Cd₅MnSe₂Te₄ in Cm, #8 | MACE-MPA-0 (machine-learned potential) (remark: without LO-TO splitting) | highest-frequency Γ mode without LO–TO splitting: 196 cm^-1
BaCaHfZrO₆ in Pmmm, #47 | PBEsol | largest Hf–ligand distance in the first coordination shell: 2.062 Å
NbRh in Pmma, -2% uniaxial strain along [010] | PBEsol | calculated energy band gap: 0.00 eV [experiment: unstrained NbRh (B19, Pmma): band gap 0 eV (a metal, no gap)]
Sn₂PbSi in R3m, #160 | r2SCAN | atomic volume: 32.7 Å3/atom
Bi in P63/mmc | r2SCAN+D3(BJ) (remark: doubtful: it includes the strain energy of another functional's geometry) | E − E(Pmma): 154.8 meV/atom
Rb₂FBr in P4/mbm, #127, at 2 GPa | PBE+D3(BJ) | atomic volume: 27.5 Å3/atom
TaW₂Mo in P2/m, #10, -1% uniaxial strain along [010] | PBE | DOS near E_F (about ±0.2 eV): 0.381 states/eV per atom | mean Fermi velocity ⟨v_F⟩: 7.493 10⁵ m/s | strain energy per atom: 1.503 meV/atom | applied uniaxial stress (σ > 0 for tension): -2.989 GPa
PbMoS₂Se₂ in Cm, #8 | LDA | atomic volume: 21.8 Å3/atom
α-tin monoxide | TPSS | DOS near E_F (about ±0.2 eV): 0.034 states/eV per atom
Cs₃RbF₄ in Cmmm, #65 | HSE06@PBE | calculated energy band gap: 7.22 eV
InSb in Pmmn | PET-OMat-S (machine-learned potential) | atomic volume: 28.6 Å3/atom [experiment: InSb (F-43m): volume 33.85 Å³/atom (diffraction)]
CaGeCl₄ in P4/nmm, #129 | rev-vdW-DF2 | atomic volume: 24.0 Å3/atom